First-principles data

[GFN1-xTB (tight binding)] Ga4AlP5 in Imm2: shear modulus (VRH average) = 39.07 GPa, modulus of elasticity (Hill average) = 98.58 GPa, Poisson's ratio (Voigt–Reuss–Hill average) = 0.262, HV (empirical estimate) = 5.900 GPa, isotropic aggregate VP = 5.933 km/s, vt (polycrystal) = 3.372 km/s
[SevenNet-0 (machine-learned potential)] MgPb5 in P-62m: shear modulus (VRH average) = 3.61 GPa, modulus of elasticity (Hill average) = 10.50 GPa, C11 = 43.89 GPa, C12 = 37.37 GPa, C13 = 34.15 GPa, C33 = 47.07 GPa
[PET-MAD-S 1.6 (machine-learned potential)] CsAgHfF6 in P312: shear modulus (VRH average) = 6.26 GPa, modulus of elasticity (Hill average) = 17.23 GPa, C11 = 38.96 GPa, C12 = 31.17 GPa, C13 = 16.78 GPa, C33 = 22.65 GPa
[MEAM (force field)] MnNi4 in I4/m: shear modulus (VRH average) = 75.40 GPa, modulus of elasticity (Hill average) = 199.0 GPa, C11 = 267.0 GPa, C12 = 134.6 GPa, C13 = 151.5 GPa, C33 = 245.7 GPa; vs measured: MnNi4 (alloy, Fm-3m): Young's modulus 191 GPa (nanoindentation)
[PET-OMat-S (machine-learned potential)] ordered Ta0.5Nb0.5Ru2Rh in P4/mmm: shear modulus (VRH average) = 116.9 GPa, modulus of elasticity (Hill average) = 303.5 GPa, C11 = 436.3 GPa, C12 = 118.8 GPa, C13 = 204.2 GPa, C33 = 330.3 GPa
[AM05] ZnMoN2 in P63/mmc: shear modulus (VRH average) = 115.6 GPa, modulus of elasticity (Hill average) = 304.4 GPa, C11 = 533.7 GPa, C12 = 201.8 GPa, C13 = 138.2 GPa
[PET-MAD-S 1.6 (machine-learned potential)] KRhS2 in P-3m1: shear modulus (VRH average) = 36.53 GPa, modulus of elasticity (Hill average) = 93.06 GPa, C11 = 130.8 GPa, C12 = 49.90 GPa, C13 = 35.95 GPa, C33 = 114.7 GPa
[PET-MAD-S 1.6+D3(BJ) (machine-learned potential)] Cs2Rb2AuI2Br in Cmmm: shear modulus (VRH average) = 5.77 GPa, modulus of elasticity (Hill average) = 14.70 GPa, maximum zone-centre vibrational frequency of the computational cell = 92.23 cm⁻¹, E_mix (ref. Cs2Rb2AuBr3 and Cs2Rb2AuI3, both Cmmm) = 7.801 meV atom⁻¹, Poisson's ratio (Voigt–Reuss–Hill average) = 0.274, isotropic aggregate VP = 2.117 km/s
[PET-OMat-S (machine-learned potential)] Ni3Au3Pd2 in C222: shear modulus (VRH average) = 33.45 GPa, modulus of elasticity (Hill average) = 93.93 GPa, maximum zone-centre vibrational frequency of the computational cell = 211.9 cm⁻¹, E_mix (ref. Ni3Pd and Au3Pd, both I4/mmm) = 81.44 meV atom⁻¹, Poisson's ratio (Voigt–Reuss–Hill average) = 0.404, isotropic aggregate VP = 3.871 km/s
[DFT-PBEsol] ordered Cd0.25Hg0.25Zn0.5Te0.5Se0.5 in P2: shear modulus (VRH average) = 18.80 GPa, modulus of elasticity (Hill average) = 50.20 GPa, maximum zone-centre vibrational frequency of the computational cell = 193.4 cm⁻¹, E_mix (ref. CdHgZn2Se4 and CdHgZn2Te4, both P-42m) = 16.01 meV atom⁻¹, Poisson's ratio (Voigt–Reuss–Hill average) = 0.335, isotropic aggregate VP = 3.456 km/s
[PET-MAD-S 1.6 (machine-learned potential)] KSbTe2 in R3m: shear modulus (VRH average) = 13.33 GPa, modulus of elasticity (Hill average) = 34.08 GPa, C11 = 41.91 GPa, C12 = 17.42 GPa, C13 = 16.52 GPa, C33 = 45.61 GPa
[PET-OMAD-S (machine-learned potential)] RuRhPtAl3 in Amm2: shear modulus (VRH average) = 99.69 GPa, modulus of elasticity (Hill average) = 255.9 GPa, Poisson's ratio (Voigt–Reuss–Hill average) = 0.283, isotropic aggregate VP = 5.765 km/s, vt (polycrystal) = 3.169 km/s, θD from elastic constants = 443.0 K
[DFT-PBEsol] YPdCu4 in R3m: shear modulus (VRH average) = 50.67 GPa, modulus of elasticity (Hill average) = 134.4 GPa, C11 = 205.1 GPa, C12 = 105.6 GPa, C13 = 93.55 GPa, C33 = 172.3 GPa
[DFT-PBEsol] CuGeNO in Pmc21: shear modulus (VRH average) = 44.32 GPa, modulus of elasticity (Hill average) = 111.2 GPa, Poisson's ratio (Voigt–Reuss–Hill average) = 0.254, isotropic aggregate VP = 5.058 km/s, vt (polycrystal) = 2.904 km/s, θD from elastic constants = 407.1 K
[PET-OMat-S (machine-learned potential)] ordered Mg0.5Hg0.5SiAs2 in I-4: shear modulus (VRH average) = 29.28 GPa, modulus of elasticity (Hill average) = 75.21 GPa, C11 = 89.58 GPa, C12 = 42.91 GPa, C13 = 46.48 GPa, C33 = 73.90 GPa
[SevenNet-l3i5+D3(BJ) (machine-learned potential)] Sc3CuO6 in P-1: shear modulus (VRH average) = 66.50 GPa, modulus of elasticity (Hill average) = 176.4 GPa, Poisson's ratio (Voigt–Reuss–Hill average) = 0.326, isotropic aggregate VP = 7.604 km/s, vt (polycrystal) = 3.860 km/s, θD from elastic constants = 580.0 K
[MACE-MPA-0 (machine-learned potential)] BaAs2P in C2/m: shear modulus (VRH average) = 15.57 GPa, modulus of elasticity (Hill average) = 40.67 GPa, Poisson's ratio (Voigt–Reuss–Hill average) = 0.306, isotropic aggregate VP = 3.396 km/s, vt (polycrystal) = 1.796 km/s, θD from elastic constants = 198.3 K
[DFT-PBEsol] CdSiPBi in I212121: shear modulus (VRH average) = 21.96 GPa, modulus of elasticity (Hill average) = 58.10 GPa, Poisson's ratio (Voigt–Reuss–Hill average) = 0.323, isotropic aggregate VP = 3.726 km/s, vt (polycrystal) = 1.907 km/s, θD from elastic constants = 214.3 K
[MACE-MPA-0 (machine-learned potential)] MgAl2HfO6 in R3: shear modulus (VRH average) = 93.02 GPa, modulus of elasticity (Hill average) = 235.6 GPa, C11 = 337.1 GPa, C12 = 139.7 GPa, C13 = 82.04 GPa, C33 = 259.0 GPa
[PET-MAD-S 1.6 (machine-learned potential)] Cs4Ca4SbPAs2 in I4mm: shear modulus (VRH average) = 11.87 GPa, modulus of elasticity (Hill average) = 29.82 GPa, maximum zone-centre vibrational frequency of the computational cell = 249.9 cm⁻¹, E_mix (ref. Cs2Ca2PAs and Cs2Ca2SbAs, both P4mm) = 1.754 meV atom⁻¹, Poisson's ratio (Voigt–Reuss–Hill average) = 0.256, isotropic aggregate VP = 3.168 km/s
[MACE-MPA-0 (machine-learned potential)] K3La3S3Te2Se in Cm: shear modulus (VRH average) = 17.43 GPa, modulus of elasticity (Hill average) = 43.51 GPa, maximum zone-centre vibrational frequency of the computational cell = 197.6 cm⁻¹, E_mix (ref. KLaSSe and KLaSTe, both R3m) = 4.075 meV atom⁻¹, Poisson's ratio (Voigt–Reuss–Hill average) = 0.248, isotropic aggregate VP = 3.617 km/s
[GFN1-xTB (tight binding)] In4GaP4As in Imm2: shear modulus (VRH average) = 24.84 GPa, modulus of elasticity (Hill average) = 66.31 GPa, Poisson's ratio (Voigt–Reuss–Hill average) = 0.335, HV (empirical estimate) = 3.751 GPa, isotropic aggregate VP = 4.614 km/s, vt (polycrystal) = 2.301 km/s
[PET-OMat-S (machine-learned potential)] VWMo2Si8 in P4/mmm: shear modulus (VRH average) = 154.9 GPa, modulus of elasticity (Hill average) = 368.4 GPa, C11 = 339.4 GPa, C12 = 139.1 GPa, C13 = 97.47 GPa, C33 = 431.7 GPa
[MACE-MPA-0 (machine-learned potential)] Ga2AlP2Bi in Imm2: shear modulus (VRH average) = 28.18 GPa, modulus of elasticity (Hill average) = 73.69 GPa, Poisson's ratio (Voigt–Reuss–Hill average) = 0.307, isotropic aggregate VP = 4.514 km/s, vt (polycrystal) = 2.380 km/s, θD from elastic constants = 273.4 K
[SevenNet-0 (machine-learned potential)] In3Ga2As2Bi3 in R3m: shear modulus (VRH average) = 10.92 GPa, modulus of elasticity (Hill average) = 29.66 GPa, C11 = 47.01 GPa, C12 = 26.48 GPa, C13 = 27.62 GPa, C33 = 58.42 GPa
[PET-OMAD-S (machine-learned potential)] ordered InP0.25As0.5Sb0.25 in R3m: shear modulus (VRH average) = 23.54 GPa, modulus of elasticity (Hill average) = 61.34 GPa, C11 = 86.88 GPa, C12 = 35.32 GPa, C13 = 31.35 GPa, C33 = 97.16 GPa
[DFT-r2SCAN] ordered KTa0.5Nb0.5O3 in R3m: shear modulus (VRH average) = 48.96 GPa, modulus of elasticity (Hill average) = 132.2 GPa, C11 = 266.3 GPa, C12 = 106.6 GPa, C13 = 77.25 GPa
[SevenNet-l3i5 (machine-learned potential)] CdHg2Te3 in Cmc21: shear modulus (VRH average) = 11.41 GPa, modulus of elasticity (Hill average) = 30.77 GPa, maximum zone-centre vibrational frequency of the computational cell = 134.8 cm⁻¹, E_mix (ref. CdTe and HgTe, both P63mc) = 3.194 meV atom⁻¹, Poisson's ratio (Voigt–Reuss–Hill average) = 0.349, isotropic aggregate VP = 2.703 km/s
[MACE-MPA-0 (machine-learned potential)] Nb3CuN in Pm-3m: shear modulus (VRH average) = 61.99 GPa, modulus of elasticity (Hill average) = 171.1 GPa, C11 = 394.1 GPa, C12 = 160.4 GPa, C44 = 39.39 GPa, Poisson's ratio (Voigt–Reuss–Hill average) = 0.380
[PET-OMAD-S (machine-learned potential)] ordered Ti2Si0.5Sn0.5 in C2/m: shear modulus (VRH average) = 59.51 GPa, modulus of elasticity (Hill average) = 154.0 GPa, Poisson's ratio (Voigt–Reuss–Hill average) = 0.294, isotropic aggregate VP = 5.983 km/s, vt (polycrystal) = 3.231 km/s, θD from elastic constants = 422.4 K
[SevenNet-0 (machine-learned potential)] CsTlIn2Cl4 in P2/m: shear modulus (VRH average) = 6.68 GPa, modulus of elasticity (Hill average) = 18.18 GPa, Poisson's ratio (Voigt–Reuss–Hill average) = 0.360, isotropic aggregate VP = 2.723 km/s, vt (polycrystal) = 1.273 km/s, θD from elastic constants = 129.6 K
[SOGGA11] PbSn3Se2S2 in Cmmm: shear modulus (VRH average) = 30.61 GPa, modulus of elasticity (Hill average) = 79.30 GPa, maximum zone-centre vibrational frequency of the computational cell = 217.0 cm⁻¹, Poisson's ratio (Voigt–Reuss–Hill average) = 0.296, isotropic aggregate VP = 4.029 km/s, vt (polycrystal) = 2.171 km/s